## BaSrHf2O6 (Fm-3m)
LDA results
remark: without LO-TO splitting
ω_max(Γ): 866 cm⁻¹

## Sn₂Ge₃SiN₈ (Cm), +1.5% biaxial strain in the (001) plane
PBEsol results
remark: without LO-TO splitting
ω_max(Γ): 834 cm⁻¹

## Sn₅C₃Ge₂ (R3m)
PET-OMAD-S (machine-learned potential) results
remark: without LO-TO splitting
ω_max(Γ): 609 cm⁻¹

## 2H-WSe2 (P63/mmc)
LDA results
remark: without LO-TO splitting
ω_max(Γ): 310 cm⁻¹
observed: highest zone-centre phonon 310 cm⁻¹ (resonant Raman scattering)

## CaFCl (F4̄3m)
PBE results
remark: without LO-TO splitting
ω_max(Γ): 248 cm⁻¹

## In₃BP₄ (P4̄3m)
PBEsol results
remark: without LO-TO splitting
ω_max(Γ): 543 cm⁻¹

## RbAg₃BrICl₂ (P4/mmm)
PET-OMat-S (machine-learned potential) results
remark: without LO-TO splitting
ω_max(Γ): 248 cm⁻¹

## InGaS₂ (P6̄m2), on the lattice of InGaSe2
PET-OMAD-S+D3(BJ) (machine-learned potential) results
remark: without LO-TO splitting
ω_max(Γ): 310 cm⁻¹